First-principles data

When tetragonal Ba$_2$HfO$_6$Zr (#123) (ε$_{biax}$ = -2.4% in the (001) plane, all other strains zero) is calculated with DD-RSH-CAM, the theoretical E$_{gap}$ is 6.00 eV. We ran HSE06+BSE on rhombohedral I$_2$Mg (#166) and found that its n at 589 nm including e–h interaction is 2.311. We ran DFT (r2SCAN) on tetragonal Ag$_2$PbTe$_4$Zn (#121) and found that its unit cell dimension a is 6.383 Å, its lattice parameter c is 12.97 Å, its crystal density is 6.278 g/cm3, its average distance from each atom to its closest neighbor is 2.721 Å, its minimum distance from Ag to its nearest neighbors is 2.764 Å and its maximum first-shell Ag–neighbour separation r$_{max}$ is 2.764 Å. We ran GLLB-SC on tetragonal MgS$_2$SeZn$_2$ (#119) and found that its hole eff. mass (directional harmonic avg.) is 0.504 m_0. When SrCaSb2O4Cl2 (Amm2) is calculated with HISS+SOC, the theoretical lowest direct bandgap is 4.869 eV, the hole eff. mass (directional harmonic avg.) is 2.192 m_0, the Voigt–Reuss–Hill shear modulus is 19.83 GPa, the Hill-averaged Young's modulus is 53.25 GPa, the isotropic Poisson ratio (VRH) is 0.342 and the longitudinal wave velocity of the polycrystalline aggregate is 4.192 km/s. We ran MS2 on monoclinic CuScSe$_3$Zn (#8) and found that its theoretical E$_{gap}$ is 1.30 eV. When hexagonal CaH$_6$LuNa (#174) (at 2.5 GPa) is calculated with hybrid DFT (HSE06) (remark: without LO-TO splitting), the highest phonon wavenumber at q = 0 (without LO–TO splitting) is 1287 cm⁻¹. We ran DFT (r2SCAN) on tetragonal GaSbSe$_4$ (#112) and found that its hole eff. mass (directional harmonic avg.) is 0.640 m_0. We ran DFT (r2SCAN) on RbTlIn2Cl4 (P2/m) and found that its unit cell dimension a is 7.899 Å, its lattice parameter b is 4.574 Å, its lattice parameter c is 7.912 Å, its crystal density is 4.076 g/cm3, its average distance from each atom to its closest neighbor is 3.218 Å and its conventional unit-cell parameter β is 109.5 degrees. When rhombohedral BeSe$_2$Zn (#160) (uniaxial strain ∥ [0001]: +3%) is calculated with DFT (r2SCAN), the atomic volume is 20.3 Å³ per atom. We ran hybrid DFT (HSE06) on BaAuBSe3 (C2/m) (at 6 GPa) and found that its theoretical lowest direct bandgap is 1.214 eV. We ran HSEsol on cubic Cu$_3$Ga (#221) and found that its atomic volume is 12.1 Å³ per atom. We ran optB86b-vdW on hexagonal Ir$_3$Zn (#187) (keeping the Co$_3$Zn lattice) and found that its density of states within about 0.2 eV of the Fermi energy is 0.678 states/eV per atom and its mean Fermi speed is 5.311 10⁵ m/s. We ran optB88-vdW on tetragonal Al$_2$InIr$_3$ (#123) (keeping the Ni$_3$InAl$_2$ lattice) and found that its theoretical E$_{gap}$ is 0.00 eV. When orthorhombic SSn (#62) ((100) in-plane biaxial strain of -2%) is calculated with DFT (PBEsol) (remark: doubtful: it relaxed to a cell whose proportions differ from the given one's by over 8%), the lowest q = 0 optical phonon frequency ν$_{opt}$ (minus sign if imaginary) is 33.37 cm⁻¹. We ran SevenNet-l3i5 (machine-learned potential) on tetragonal Al$_3$NiRu$_2$ (#123) and found that its atomic volume is 13.1 Å³ per atom. We ran PET-OMAD-S (machine-learned potential) on trigonal CaGa$_2$In$_2$ (#164) and found that its atomic volume is 24.5 Å³ per atom. We ran hybrid DFT (HSE06) on monoclinic Mo$_2$Se$_3$Te$_5$W$_2$ (#6) (remark: doubtful: it includes the strain energy of another functional's geometry) and found that its ΔE$_f$ is -0.34 eV per atom. We ran DFT (r2SCAN) on cubic AcClS (#216) ((111) in-plane biaxial strain of +0.5%) (remark: without LO-TO splitting) and found that its highest phonon wavenumber at q = 0 (without LO–TO splitting) is 220 cm⁻¹. We ran DFT (r2SCAN) on BaCu4As2 (Cmmm) and found that its lowest q = 0 optical phonon frequency ν$_{opt}$ (minus sign if imaginary) is 37.30 cm⁻¹. When orthorhombic Ge$_2$Si$_2$Ti$_3$W (#47) is calculated with MACE-MPA-0 (machine-learned potential), the atomic volume is 15.4 Å³ per atom. When cubic Ag$_3$BiSe$_4$ (#215) is calculated with BLYP, the theoretical E$_{gap}$ is 0.00 eV. When tetragonal As$_2$Au$_5$Cu (#139) is calculated with hybrid DFT (HSE06), the theoretical E$_{gap}$ is 1.37 eV. When tetragonal AgC$_2$Cs (#123) is calculated with optB88-vdW, the ΔE$_f$ is 0.24 eV per atom. When tetragonal Ba$_2$F$_2$OSe$_2$V$_2$ (#139) (uniaxial strain ∥ [100]: +0.75%) is calculated with hybrid DFT (HSE06) (remark: not the ground state), the atomic volume is 19.5 Å³ per atom. We ran hybrid DFT (HSE06) on cubic CuNb$_3$ (#223) and found that its theoretical E$_{gap}$ is 0.00 eV. When orthorhombic GeSi$_2$Sn$_3$ (#44) ((001) in-plane biaxial strain of -1%) is calculated with GFN1-xTB (tight binding), the strain energy per atom is 1.445 meV per atom and the average in-plane stress (tensile positive) is -0.842 GPa. When AlCuS2 (I-42d) is measured, the volume is 18.38 Å³/atom (diffraction). We ran PET-MAD-S 1.6 (machine-learned potential) on chalcopyrite AlCuS$_2$ and found that its atomic volume is 18.4 Å³ per atom. When tetragonal As$_2$Au$_2$Ca (#139) is calculated with hybrid DFT (HSE06), the theoretical E$_{gap}$ is 0.00 eV. When CsAgF5 (C2/m) is calculated with DFT (PBEsol) (remark: without LO-TO splitting), the highest phonon wavenumber at q = 0 (without LO–TO splitting) is 595 cm⁻¹. We ran HISS on tetragonal AuPtSc (#107) and found that its density of states within about 0.2 eV of the Fermi energy is 0.399 states/eV per atom and its mean Fermi speed is 6.232 10⁵ m/s. We ran DFT (PBEsol) on monoclinic As$_2$NaO$_7$Y (#5) (uniaxial strain ∥ [100]: +1%) and found that its average electronic part of the relative permittivity is 3.122 and its zero-frequency electronic refractive index (directional average) is 1.767.